First-principles data

When AlTb (space group Pbcm) is calculated with DFT (r2SCAN) (remark: without LO-TO splitting), the top optical phonon is 342 cm⁻¹. When BaMnAsF (space group P4/nmm) is calculated with PBEsol+U (remark: without LO-TO splitting), the top optical phonon is 268 cm⁻¹. We ran r²SCAN+rVV10 on SnSr₃S₄ (space group I4/mmm) (remark: has imaginary modes; without LO-TO splitting) and found that its top optical phonon is 225 cm⁻¹. We ran DFT (r2SCAN) on Rb₂HfF₆ (rubidium hexafluorohafnate(IV)) (space group P-3m1) (remark: without LO-TO splitting) and found that its top optical phonon is 589 cm⁻¹. When Zn2VO4 (space group P4122) is calculated with r²SCAN+U (remark: has imaginary modes; without LO-TO splitting), the top optical phonon is 707 cm⁻¹. When Fe₂PdP₄O₁₄ (space group P2₁/c) is calculated with r²SCAN+U (remark: without LO-TO splitting), the top optical phonon is 1304 cm⁻¹. When CsAs₄F₁₃ (space group I-4) is calculated with DFT (r2SCAN) (remark: without LO-TO splitting), the top optical phonon is 681 cm⁻¹. Experimentally, SiO2 (rutile (stishovite), P42/mnm) has a highest zone-centre phonon of 967 cm⁻¹ (Raman scattering). We ran DFT (r2SCAN) on SiO₂ (silicon dioxide) (space group I-43m) (remark: without LO-TO splitting) and found that its top optical phonon is 1209 cm⁻¹. When K₂Co(H₂P₂O₇)₂·2H₂O (space group P-1) is calculated with r²SCAN+U (remark: without LO-TO splitting), the top optical phonon is 3419 cm⁻¹. When Ni₇Si (space group Fm-3m) is calculated with DFT (r2SCAN) (remark: without LO-TO splitting), the top optical phonon is 335 cm⁻¹. We ran DFT (r2SCAN) on Zn₄KSb₃O₁₂ (space group R3) (remark: without LO-TO splitting) and found that its top optical phonon is 716 cm⁻¹. We ran DFT (r2SCAN) on GeV4Se4S4 (space group F-43m) (remark: without LO-TO splitting) and found that its top optical phonon is 425 cm⁻¹. We ran r²SCAN+rVV10 on BeGeSb₂ (space group I-42d) (remark: without LO-TO splitting) and found that its top optical phonon is 503 cm⁻¹. When W₂ZnCuO₈ (space group P1) is calculated with DFT (r2SCAN) (remark: without LO-TO splitting), the top optical phonon is 897 cm⁻¹. When RbMnCl₃ (rubidium trichloromanganate) (space group Pm-3m) is calculated with r²SCAN+U (remark: without LO-TO splitting), the top optical phonon is 237 cm⁻¹. We ran DFT (r2SCAN) on Al₂Zn₃SeS₅ (space group R3) (remark: without LO-TO splitting) and found that its top optical phonon is 438 cm⁻¹.